Simulation summary

Q: What does r2SCAN+rVV10 give for Zn2Cd2RbSb3 in R-3m, No. 166?
A: The magnetic moment is 0.00 μ_B/atom.

Q: What does r²SCAN give for Mn3BaLiN3 in P4/nmm, No. 129?
A: The mean atomic volume is 12.9 A^3/atom.

Task: estimate the DD-RSH-CAM with spin-orbit coupling result for MgCaAsH in P4/nmm, No. 129.
Answer: theoretical VBM–CBM gap 1.55 eV

Q: What does r²SCAN give for Ir2RuB2 in R3m, No. 160 (spin polarization neglected)?
A: The shear modulus μ is 99 GPa and the E-modulus is 268 GPa.

Q: What does r2SCAN+U give for TcFeO3 in Pna2_1, No. 33?
A: The theoretical min. direct gap is 1.01 eV.

Task: estimate the HSE06 result for GaHgCl4 in P-1, No. 2.
Answer: theoretical VBM–CBM gap 3.59 eV

Task: estimate the r²SCAN result for ZnK2GeTe4 in C2, No. 5.
Answer: magnetic moment 0.00 μ_B/atom

Task: estimate the r2SCAN+rVV10 result for MoCuCl4 in R-3, No. 148.
Answer: theoretical min. direct gap 1.91 eV

Task: estimate the r²SCAN result for Be2KF5 in P31m, No. 157.
Answer: magnetic moment 0.00 μ_B/atom

Q: What does HSE06 give for PdSi2S5 in Amm2, No. 38?
A: The theoretical min. direct gap is 3.01 eV.

Q: What does PBEsol give for PrSeS in P2_1/c, No. 14 (remark: 4f moments left out)?
A: The magnetic moment is 0.00 μ_B/atom.

Q: What does derived from r2SCAN and from AFQMC on cohesion (with the RPA's size correction) give for beta-strontium cyanamide in R-3m, No. 166?
A: The cohesive energy per unit volume (AFQMC) is 0.328 eV/Å³.

Q: What does r²SCAN give for K2YCuSb2 in P-4m2?
A: The enthalpy of formation is -0.69 eV atom⁻¹.

Q: What does r2SCAN+rVV10 give for Pd3Rb8Sb8 in C2/m, No. 12?
A: The magnetic moment is 0.00 μ_B/atom.

Experimentally, CaF2 (Fm-3m) has a smallest direct gap of 12.1 eV (far-UV reflectance) and a density of 3.18 g/cm³ (CaF2 type).
Q: What does r2SCAN0 give for calcium fluoride (CaF2) in Fm-3m, No. 225?
A: The theoretical min. direct gap is 10.94 eV and the crystal density is 3.26 g/cm³.

Task: estimate the r²SCAN result for Ni3ZnO4 in R-3m, No. 166.
Answer: crystal density 6.89 g/cm³, formation energy ΔEcp relative to the most competing phases 34 meV/atom and atomization energy per atom 4.60 eV atom⁻¹